cubic MoW3 in Pm-3n / r²SCAN / mean atomic volume 16 Å³/atom
TiNb2Al9 in Fmmm, at 7.5 GPa / GGA-PBEsol / mean atomic volume 15 Å³/atom
tetragonal NbAlO4 in I41md / MACE-MPA-0 (machine-learned potential) / mean atomic volume 11 Å³/atom
cubic NbN in Pm-3m / r²SCAN / mean atomic volume 13 Å³/atom [observed: NbN (Fm-3m): volume 10.50 Å³/atom (diffraction)]
TaNb in P21/m / PET-OMat-S (machine-learned potential) / mean atomic volume 18 Å³/atom
monoclinic AlGa2InN2As2 in Pm / r²SCAN / mean atomic volume 17 Å³/atom
Cu2CdSiSe2Te2 in C2 / HSE / mean atomic volume 25 Å³/atom
hexagonal MoN2 in P63/mmc, [1-100] axis strained uniaxially by +1.6% / PET-OMat-S (machine-learned potential) / mean atomic volume 10 Å³/atom
hexagonal Al6Ga2Mn in P-62m / GGA-PBEsol / mean atomic volume 15 Å³/atom
tetragonal AlCa2Sr in P4/mmm / GGA-PBEsol / mean atomic volume 35 Å³/atom
Ga2SeTe2 in R-3m / optPBE-vdW / mean atomic volume 26 Å³/atom
CoAl4 in I4/m / SevenNet-0 (machine-learned potential) / mean atomic volume 14 Å³/atom
rhombohedral Pd in R-3m / HSE / mean atomic volume 15 Å³/atom [observed: Pd (Fm-3m): volume 14.75 Å³/atom (diffraction)]
CdMg3Se4 in Pmm2 / revTPSS / mean atomic volume 27 Å³/atom
trigonal Al3Ga2InAs6 in P3m1 / GGA-PBEsol / mean atomic volume 24 Å³/atom
tetragonal PbCdGe2P4 in I-4 / HSE / mean atomic volume 24 Å³/atom